Simulation summary

## orthorhombic TiPdAs [Pnma]
PBE results
D<sub>calc</sub>: 8.01 g/cm^3
energy relative to competing phases: 20 meV per atom
cohesive energy: 4.71 eV per atom
density of states at the Fermi energy: 0.91 per eV per atom

## EuYBeF7 [R3]
r²SCAN results
remark: the magnetic order is undecided
magnetic moment per atom: 0.70 μB/atom

## orthorhombic RbFeO<sub>2</sub> [Pna2<sub>1</sub>]
r²SCAN results
volume: 17.1 Å³/atom
experiment: RbFeO2 (Pbca): volume = 16.86 Å³/atom (298 K, diffraction)

## orthorhombic Fe<sub>2</sub>O<sub>3</sub> [Pnma]
PBE results
D<sub>calc</sub>: 3.07 g/cm^3
energy relative to competing phases: 27 meV per atom
cohesive energy: 5.09 eV per atom
experiment: Fe2O3 (R-3c): cohesive energy = 5.04 eV per atom (heats of formation); Fe2O3 (hematite, R-3c): density = 5.25 g/cm³

## trigonal Zr<sub>15</sub>O<sub>2</sub> [P-3]
PET-MAD, harmonic (on a structure that the potential relaxed and DFT didn't) results
frequency of the softest zone-centre optic mode with a machine-learning interatomic potential (negative when imaginary): 42 cm^-1
ML-potential frequency of the top Gamma-point phonon excluding the LO shift: 385 cm^-1
MLIP-predicted frequency of the softest cell-doubling mode (negative for an unstable mode): 16 cm^-1
largest imaginary phonon frequency from a machine-learning potential (given as negative, 0 if none): 0 cm^-1
highest phonon frequency from a machine-learned interatomic potential: 385 cm^-1
average phonon frequency from a machine-learning interatomic potential: 161 cm^-1

## TiMn2Si6 [C222]
r²SCAN results
calculated smallest valence-to-conduction band separation at the same k-point: 0.31 eV

## monoclinic CoMnO<sub>2</sub>(OH)<sub>2</sub> [Pm]
r²SCAN results
magnetic moment per atom: 0.00 μB/atom

## LuTh2H6 [I4/mmm]
r2SCAN+rVV10 results
E<sub>f</sub>: -0.64 eV per atom

## TcSi2 [I4/mmm]
r²SCAN results
magnetic moment per atom: 0.00 μB/atom

## monoclinic CrICl [C2/c]
r2SCAN+U results
volume: 29.7 Å³/atom

## rhombohedral LiRuO<sub>3</sub> [R32]
r²SCAN results
maximum local magnetic moment: 1.23 μ_B
magnetisation μ<sub>0M</sub>: 0.00 T
E(lowest non-FM order) − E(FM): -272 meV per magnetic atom

## PSI3 [Pnma]
r2SCAN+D4 results
D<sub>calc</sub>: 3.75 g/cm^3
energy relative to competing phases: 20 meV per atom

## orthorhombic AlTiMoO<sub>6</sub> [Cmmm]
r²SCAN results
magnetic moment per atom: 0.00 μB/atom

## trigonal LiSrInN<sub>2</sub> [P3m1]
r²SCAN results
volume: 14.6 Å³/atom

## orthorhombic Ba(OH)Cl [Pnma]
r2SCAN+rVV10 results
D<sub>calc</sub>: 4.44 g/cm^3
energy relative to competing phases: -32 meV per atom
cohesive energy: 4.59 eV per atom

## tetragonal Ba<sub>2</sub>Pa<sub>2</sub>O<sub>7</sub> [I4/mmm]
r²SCAN results
E<sub>f</sub>: -3.60 eV per atom